First-principles data

RuCuAl in F-43m / PET-OMat-S (machine-learned potential) / mean atomic volume: 16.2 Å³ per atom
BrF3 in Cmc2_1 / DFT-LDA (remark: doubtful: it relaxed to a cell whose proportions differ from the given one's by over 8%) / calculated band gap: 1.64 eV
WO3 in P4/nmm, +2% uniaxial strain along [110] / HSE06@PBE / calculated band gap: 2.17 eV; vs observed: unstrained WO3 (P21/c): band gap = 2.7 eV
Li2HfMoO6 in R-3 / PBE+U / average electron effective mass: 0.66 mₑ
vacancy-ordered double perovskite K2TiCl6, uniaxial ε_[110] = +1.6%, ε_⊥ = 0 / DFT (PBEsol) (remark: doubtful) / hole eff. mass (directional harmonic avg.): 1.389 mₑ
cubic PbHfO3 in Pm-3m / WC / calculated band gap: 2.33 eV; vs observed: PbHfO3 (perovskite, Pbam): band gap = 3.4 eV (optical measurement)
half-Heusler TiCoSb, biaxial ε_∥ = -2%, (111) plane / LAK / mean atomic volume: 16.9 Å³ per atom
wurtzite AlN, (10-10) in-plane biaxial strain of -2.4%, no out-of-plane cell relaxation / DFT (PBEsol) / static k value: 8.3; vs observed: unstrained AlN (2H, P63mc): static permittivity = 8.5
ordered Sc0.75In0.25N in C2/m, C2/m chemical order, 46% hetero-pairs / DFT (r2SCAN) / E_form: -1.62 eV atom⁻¹
PtPdSi in F-43m, uniaxial ε_[001] = +3%, ε_⊥ = 0 / rev-vdW-DF2 (remark: doubtful: differences from other cells or methods may come from unequal k-meshes, smearings or other settings) / lowest optical-branch frequency at the BZ center (negative for an imaginary mode): 151.3 cm-1
Ta2Nb4C3 in Cm / WC (remark: doubtful: it includes the strain energy of another functional's geometry) / E − E(C2/m order, 50% unlike pairs): -0.602 meV/atom
MoFeIn in I4mm, same cell size and shape as MoFeAl / DFT (PBEsol) / average distance from each atom to its closest neighbor: 2.464 Å / mean distance between the indium site and the 13 closest atoms: 2.732 Å